Simulation summary

formula & symmetry & case & method & remark & result & experiment \\
\hline
Y2SnN & P63/mmc & - & SG4 & - & density of states within about 0.2 eV of the Fermi level 0.296 states/eV per atom & - \\
Fe-Pt-Al compound Fe$_2$PtAl$_3$ & P4/mmm, tetragonal & +1% strain applied along the [100] axis & r2SCAN & - & density of states within about 0.2 eV of the Fermi level 0.594 states/eV per atom; spin polarisation near the Fermi level -50.09 %; largest spin moment on one atom 0.289 μB & - \\
tungsten zirconium nitride (W$_2$Zr$_3$N$_5$) & P$\bar{6}$m2, hexagonal & cell parameters taken from W$_2$Mo$_3$N$_5$ & TM & - & calculated band gap 0.00 eV & - \\
Zr2Cr2CN3 & Imm2 & no spin & TM & doubtful: it includes the strain energy of another functional's geometry & energy relative to the ferromagnetic start 47.05 meV per Cr atom & - \\
Ba$_2$AgSbO$_6$ & I4/m, tetragonal & -1.2% strain applied along the [001] axis & SCAN0 & - & calculated smallest direct gap 3.100 eV & - \\
Mn-Co-Ni compound Mn$_5$CoNi & R3m, rhombohedral & - & PET-OMat-S (machine-learned potential) & - & lowest optical phonon at the zone centre (negative if imaginary) 63.35 cm⁻¹ & - \\
AgCuGa$_2$Te$_3$Se & Pc, monoclinic & - & HSE06 & - & calculated band gap 0.35 eV & - \\
C$_6$F$_4$I$_2$ & P2$_1$/c, monoclinic & under biaxial strain of -2% in the (001) plane & PET-MAD-S 1.6+D3(BJ) (machine-learned potential) & - & energy relative to the unstrained cell 0.073 meV/atom; mean in-plane stress, positive in tension -0.034 GPa & - \\
Li-Zr-Pd-In compound LiZrPdIn & P$\bar{4}$3m, cubic & - & r2SCAN & - & density of states within about 0.4 eV of the Fermi level 0.290 states/eV per atom & - \\
Mn-Co-Al compound Mn$_2$CoAl$_3$ & P4/mmm, tetragonal & under biaxial strain of +1.5% in the (001) plane & PBEsol & - & volume 12.3 Å³/atom & - \\
NaBi2TaO6 & R3 & R3 order with 29% unlike pairs & r2SCAN & - & energy of formation -2.03 eV/atom & - \\
Ba$_2$Ru$_2$AsPF$_2$ & Imma, orthorhombic & [100]–[001] shear strain: +4.5% & vdW-DF3-opt2 & - & energy relative to the unstrained cell 4.978 meV/atom; shear stress 1.776 GPa & - \\
C6H16Al2Cl4N2 & P-1 & at 0.5 GPa & TASK & - & mean electron mass 0.93 m_e & - \\
La$_2$Hf$_2$O$_5$Se$_2$ & I4/mmm, tetragonal & under biaxial strain of -1.5% in the (001) plane & SevenNet-0 (machine-learned potential) & - & volume 18.3 Å³/atom & - \\
Cr2Pd3Pt3 & Fmmm & - & PBEsol & not the ground state & energy of formation -0.13 eV/atom & - \\
C$_{27}$H$_{22}$N$_2$O & P$\bar{1}$, triclinic & at 1 gigapascals & rVV10 & - & longest distance from C to its first shell of neighbours 1.529 Å; change in volume -5.556 % & - \\
Cu$_2$ZnSiS$_4$ (copper zinc silicon sulfide) & Pmn2$_1$, orthorhombic & +4.5% strain applied along the [010] axis & GLLB-SC & - & calculated band gap 2.99 eV & unstrained Cu2ZnSiS4 (orthorhombic wurtz-stannite, Pmn21): optical gap 3.25 eV (optical band edge) \\
W-Co-Cu-Al compound W$_2$CoCuAl$_4$ & R$\bar{3}$m, rhombohedral & - & EAM (force field) & - & lowest optical phonon at the zone centre (negative if imaginary) 32.20 cm⁻¹ & - \\
TaTi5Co2 & P-4m2 & - & HSE06 & without LO-TO splitting & top optical phonon 351 cm-1 & - \\
cobalt silver gallium antimonide (Co$_2$Ag$_2$GaSb) & P$\bar{6}$m2, hexagonal & - & PBEsol & - & density 9.889 g/cm³; mean distance to the nearest neighbour 2.544 Å; lattice constant a 4.318 Å; lattice constant c 5.461 Å; mean distance from the Ag site to its 14 nearest neighbours 2.826 Å & - \\
V5Ir4Pd & P4/mmm & on the lattice of Nb5Ir4Pd & optPBE-vdW & - & density of states within about 0.2 eV of the Fermi level 1.378 states/eV per atom & - \\
In5Ga2P5As2 & Imm2 & - & BEEF-vdW & - & calculated smallest direct gap 0.372 eV & - \\
Pd-Cu-Sn compound Pd$_2$CuSn & P4/mmm, tetragonal & - & LDA & - & volume 14.6 Å³/atom & - \\
Ni2SiO4 & Fd-3m & -0.5% uniaxial strain along [111] & r2SCAN & - & hole mass (harmonic mean over directions) 1.354 m_e; largest spin moment on one atom 1.663 μB; energy relative to the unstrained cell 0.236 meV/atom; uniaxial stress, positive in tension -1.352 GPa & unstrained Ni2SiO4 (Pnma): ordered moment 2.08 μB (for Ni, 2 K, neutron powder diffraction) \\